Simulation summary

compound; symmetry; system; method; remark; result; experimental value
HfZrO3Se; #25; -; DFT (PBEsol); doubtful; lattice constant c 6.980 Å; -
AgO4I; #121; (001)-plane biaxial strain: +0.8%; PBE+D3(BJ); doubtful; "lattice constant c 7.137 Å; mean distance to the nearest neighbour 1.942 Å; shortest distance from O to its first shell of neighbours 1.843 Å; longest distance from O to its first shell of neighbours 1.843 Å"; -
CaMnBi2; #119; under uniaxial strain of +3% in the [100] direction; DFT (PBEsol); -; "lattice constant c 20.89 Å; density 8.086 g/cm³; mean distance to the nearest neighbour 3.013 Å; shortest distance from Bi to its first shell of neighbours 2.769 Å; longest distance from Bi to its first shell of neighbours 3.431 Å; mean transverse strain -0.971 %"; -
LiAuF6; #148; -; DFT (PBEsol); -; "lattice constant c 13.65 Å; density 5.211 g/cm³; mean distance to the nearest neighbour 1.928 Å; shortest distance from F to its first shell of neighbours 1.911 Å; longest distance from F to its first shell of neighbours 2.044 Å"; a = 4.995, c = 13.704 Å
Ba10N5ClBr4; R-3m; +2.25% uniaxial strain along [11-20]; DFT (PBEsol); -; "lattice constant c 116.5 Å; density 5.205 g/cm³; mean distance to the nearest neighbour 2.916 Å; shortest distance from N to its first shell of neighbours 2.758 Å; longest distance from N to its first shell of neighbours 2.821 Å; mean transverse strain -0.693 %"; -
AgCoAl2; #160; -; DFT (PBE); doubtful; lattice constant c 25.81 Å; -
Ta5P6; P63/mcm; +1.5% biaxial strain in the (10-10) plane; DFT (PBEsol); -; "lattice constant c 11.78 Å; density 9.891 g/cm³; mean distance to the nearest neighbour 2.493 Å; shortest distance from Ta to its first shell of neighbours 2.491 Å; longest distance from Ta to its first shell of neighbours 2.590 Å; strain normal to the (10-10) plane -0.986 %"; -
PbSi5C5Sn; #156; (0001)-plane biaxial strain: +1.6%; rev-vdW-DF2; doubtful; lattice constant c 19.40 Å; -
CdZnSeTe; R3m; +2.4% biaxial strain in the (10-10) plane; DFT-LDA; -; "lattice constant c 21.55 Å; density 5.769 g/cm³; mean distance to the nearest neighbour 2.562 Å; shortest distance from Zn to its first shell of neighbours 2.505 Å; longest distance from Zn to its first shell of neighbours 2.622 Å; strain normal to the (10-10) plane -2.363 %"; -
2H-AuAlO2; -; (0001)-plane biaxial strain: -0.5%; DFT (PBEsol); doubtful; lattice constant c 12.30 Å; -
Mg2Pb3Se5; #139; under uniaxial strain of -1.6% in the [100] direction; DFT (PBE); -; "lattice constant c 29.46 Å; density 6.619 g/cm³; mean distance to the nearest neighbour 2.798 Å; shortest distance from Mg to its first shell of neighbours 2.642 Å; longest distance from Mg to its first shell of neighbours 3.014 Å; mean transverse strain 0.461 %"; -
ZrWO5; #107; 10 GPa; DFT (PBEsol); doubtful; lattice constant c 8.519 Å; -
AlB2-type ZrB2; P6/mmm; +3.6% uniaxial strain along [11-20]; DFT (PBE); -; "lattice constant c 3.512 Å; density 5.923 g/cm³; mean distance to the nearest neighbour 2.059 Å; shortest distance from Zr to its first shell of neighbours 2.539 Å; longest distance from Zr to its first shell of neighbours 2.571 Å; mean transverse strain -0.527 %"; "unstrained ZrB2 (P6/mmm): a = 3.167, c = 3.529 Å; unstrained ZrB2 (hexagonal, hP3, P6/mmm): density = 6.1 g/cm³"
Sr2HfRuO6; I4/m; +2.4% uniaxial strain along [100]; DFT (PBEsol); -; "lattice constant c 8.008 Å; density 7.143 g/cm³; mean distance to the nearest neighbour 2.112 Å; shortest distance from Hf to its first shell of neighbours 2.036 Å; longest distance from Hf to its first shell of neighbours 2.057 Å; mean transverse strain -0.672 %"; -
IrCo3GeSi3; R3; +2% uniaxial strain along [11-20]; DFT (PBEsol); -; "lattice constant c 7.874 Å; density 9.320 g/cm³; mean distance to the nearest neighbour 2.340 Å; shortest distance from Co to its first shell of neighbours 2.323 Å; longest distance from Co to its first shell of neighbours 2.849 Å; mean transverse strain -0.595 %"; -
Ta2Si; #140; (100)-plane biaxial strain: -1%; DFT-LDA; -; "lattice constant c 4.959 Å; density 14.07 g/cm³; mean distance to the nearest neighbour 2.556 Å; shortest distance from Si to its first shell of neighbours 2.479 Å; longest distance from Si to its first shell of neighbours 2.599 Å; strain normal to the (100) plane 0.996 %"; "unstrained Ta2Si (CuAl2 type, I4/mcm): a = 6.157, c = 5.04 Å; unstrained Ta2Si (tetragonal, I4/mcm): density = 13.54 g/cm³ (X-ray density)"